{"compound": "ordered Hf0.5Ti0.5O2", "space_group": "C2/m", "system": "+4.5% biaxial strain parallel to (001), zero out-of-plane strain", "method": "B3LYP+D3(BJ)-ATM", "computed bandgap [eV]": 5.01, "measured": "Hf0.5Ti0.5O2 (orthorhombic, Pbcn): optical gap 3.42 eV (film, as deposited, indirect allowed transition, XPS Hf:Ti 0.48:0.52, optical absorption)"}
{"compound": "HfCdRb2Se4", "space_group": "P-6m2", "method": "DFT-LDA", "remark": "doubtful: it includes the strain energy of another functional's geometry", "enthalpy of formation [eV per atom]": -0.72}
{"compound": "tetragonal Ru2Si3", "space_group": "P-4c2", "system": "-4.5% uniaxial strain along [001]", "method": "GGA-PBEsol", "atomic volume [Å3/atom]": 13.4, "measured": "unstrained Ru2Si3 (P-4c2): volume 13.47 Å³/atom (diffraction)"}
{"compound": "BaO", "space_group": "P4/nmm", "system": "on the lattice of PbO", "method": "PBE+D3(BJ)", "remark": "doubtful", "orientationally averaged effective hole mass (harmonic average) [m_0]": 1.508}
{"compound": "Zn2Cd2Be3Se7", "space_group": "R3m", "method": "GGA-PBEsol", "orientationally averaged effective hole mass (harmonic average) [m_0]": 0.451}
{"compound": "Cd3ZnTe2Se2", "space_group": "Cmm2", "system": "+0.5% biaxial strain in the (010) plane", "method": "Stillinger-Weber (force field)", "atomic volume [Å3/atom]": 29.5}
{"compound": "TiGe", "space_group": "F-43m", "system": "on the lattice of SnGe", "method": "HSE", "computed E_g (direct) [eV]": 0.897}
{"compound": "GaB2N2P", "space_group": "P3m1", "method": "DFT-LDA", "computed bandgap [eV]": 0.55}
{"compound": "ordered Ta0.5Nb0.5Ru3", "space_group": "P4/mmm", "method": "PET-OMAD-S (machine-learned potential)", "wavenumber of the lowest-lying optical phonon at the Brillouin zone centre (negative if imaginary) [cm-1]": 114.7}
{"compound": "cubic TiBaO3", "system": "applied [110]–[001] shear of +2.25%", "method": "PBE+U", "ΔE vs. the undeformed cell [meV/atom]": 2.462, "shear stress [GPa]": 2.630}
{"compound": "NiPt2TiSi4", "space_group": "Pm", "method": "MACE-MPA-0 (machine-learned potential)", "B_0 [GPa]": 152}
{"compound": "Ag3Na3O2I2", "space_group": "P-4m2", "method": "MACE-MPA-0 (machine-learned potential)", "enthalpy of formation [eV per atom]": -0.83}
{"compound": "CuAgO4", "space_group": "Imma", "system": "-1% strain applied along the [010] axis", "method": "GGA-PBE", "atomic volume [Å3/atom]": 13.4}
{"compound": "rock salt AgI", "system": "biaxially strained by +0.8% in the (001) plane", "method": "PET-OMAD-S+D3(BJ) (machine-learned potential)", "atomic volume [Å3/atom]": 25.8, "measured": "unstrained AgI (P6mm): volume 34.45 Å³/atom (diffraction)"}
{"compound": "HfZrO4", "space_group": "I-4m2", "method": "DFT-LDA", "remark": "doubtful: it includes the strain energy of another functional's geometry", "enthalpy of formation [eV per atom]": -3.80}
{"compound": "ordered Al0.5In0.5CuO2", "space_group": "P-3m1", "method": "MACE-MPA-0+D3(BJ) (machine-learned potential)", "remark": "without LO-TO splitting", "top zone-centre optical mode [cm-1]": 732}